| compound | symmetry | case | method | remark | result | lab value |
|---|---|---|---|---|---|---|
| Pt3Ge | P63/mmc, hexagonal | - | vdW-DF-cx | - | electronic DOS in a window of about ±0.2 eV centered on the Fermi energy 0.724 states/eV per atom | - |
| Cr3W2N5 | P-6m2, hexagonal | - | DFT-LDA | - | electronic DOS in a window of about ±0.2 eV centered on the Fermi energy 0.774 states/eV per atom | - |
| TaRbP2O8 | C2/m, monoclinic | uniaxial strain ε = +1.5% along [001] | EV93 | doubtful | electron effective mass m* 1.16 m₀ | - |
| MnCdSi | P4/nmm, tetragonal | - | OFR2 | doubtful: it includes the strain energy of another functional's geometry | ΔE_f -0.03 eV/atom | - |
| MnCo4Pd4 | I4/mmm | on the lattice of MnCo4Ni4 | DFT (PBEsol) | - | single-crystal elastic constant C13 374.1 GPa; single-crystal elastic constant C33 508.3 GPa; single-crystal elastic constant C44 221.9 GPa; maximum site-projected spin moment 2.666 Bohr magnetons; Poisson's ratio ν_H in the Hill approximation 0.349; aggregate compressional wave velocity V_P 6.931 km s⁻¹ | - |
| BiCu2Ba2Sb | P-4m2, tetragonal | - | DFT (PBEsol) | without LO-TO splitting | highest optical phonon frequency at Γ 128 cm⁻¹ | - |
| CrLi2NaO4 | I-42m, tetragonal | - | r²SCAN+rVV10 | - | magnetization M 0.12 μB/atom | - |
| Pb3O4 | Pbam, orthorhombic | uniaxial strain ε = +0.5% along [100] | r²SCAN+rVV10 | - | cell volume per atom 16.5 Å^3/atom | unstrained Pb3O4 (P42/mbc): volume 18.20 Å³/atom (293 K, diffraction) |
| Cs2MnCl4 | I4/mmm | - | r2SCAN meta-GGA | not the ground state | orientationally averaged effective hole mass (harmonic average) 0.668 m₀; Hill shear modulus 8.45 GPa; Hill Young's modulus E_H 22.34 GPa; single-crystal elastic constant C11 38.50 GPa; single-crystal elastic constant C12 12.23 GPa; single-crystal elastic constant C13 12.22 GPa | - |
| Fe3Co4Ga | P4/mmm | - | BEEF-vdW | - | magnetization M 1.77 μB/atom | - |
| Al4PtNiCo10 | Imm2, orthorhombic | uniaxial strain ε = -3% along [100] | r2SCAN meta-GGA | - | computed band gap 0.00 eV | - |
| Al2CoIr2ReTi2 | P-4m2, tetragonal | - | DFT (PBEsol) | - | electronic DOS in a window of about ±0.2 eV centered on the Fermi energy 0.300 states/eV per atom; spin polarization P close to the Fermi level 18.82 %; Hill shear modulus 119.5 GPa; Hill Young's modulus E_H 306.6 GPa; single-crystal elastic constant C11 406.2 GPa; single-crystal elastic constant C12 130.6 GPa | - |
| scheelite NbLuO4 | - | +1.6% equibiaxial strain in (001) | HSE06 hybrid DFT | - | strain component in the direction normal to (001) -0.952 % | - |
| In2SnGeGa2Se6 | Amm2, orthorhombic | +1.5% equibiaxial strain in (001) | r2SCAN meta-GGA | - | cell volume per atom 24.1 Å^3/atom | - |
| ZnMg2O3 | P21/m, monoclinic | - | DFT-LDA | - | electron effective mass m* 0.32 m₀ | - |
| TlSbF6 | R-3, rhombohedral | - | TM | - | orientationally averaged effective hole mass (harmonic average) 3.966 m₀ | - |
| V2WRu3Si3 | Amm2 | - | PET-OMat-S (machine-learned potential) | - | Hill shear modulus 81.81 GPa; Hill Young's modulus E_H 218.0 GPa; Poisson's ratio ν_H in the Hill approximation 0.333; aggregate compressional wave velocity V_P 6.034 km s⁻¹; v_t (polycrystal) 3.022 km s⁻¹; Θ_D (elastic) 420.1 K | - |
| Ti3Si5Ge | C2, monoclinic | uniaxial strain ε = -2.25% along [100] | GAM | - | electronic DOS in a window of about ±0.2 eV centered on the Fermi energy 0.401 states/eV per atom | - |
| Sc8Te3Se9 | C2, monoclinic | +1.5% equibiaxial strain in (010) | MACE-MPA-0 (machine-learned potential) | - | energy relative to the unstrained structure 2.946 meV/atom; mean biaxial stress (tension positive) 1.183 GPa | - |
| C14H8Fe2N6O4S4 | P-1, triclinic | - | HSE06+D3 | - | computed band gap 3.05 eV | - |
| Ti2Ta3V3 | Immm | - | DFT (PBEsol) | - | cell volume per atom 15.6 Å^3/atom | - |
| SnCu4Sr | F-43m, cubic | - | PET-OMAD-S (machine-learned potential) | without LO-TO splitting | highest optical phonon frequency at Γ 217 cm⁻¹ | - |
| NbW3C4 | Fmm2 | - | rMS-RPBEl | doubtful: it includes the strain energy of another functional's geometry | ΔE_f -0.14 eV/atom | - |
| Sc2TaCo | Imm2 | - | PBEsol+DMFT | - | largest lasting magnetic moment of any d shell in the paramagnetic regime 0.260 Bohr magnetons; maximum short-time (τ = 0) d-shell moment 1.460 Bohr magnetons; m*/m_band 1.164 | - |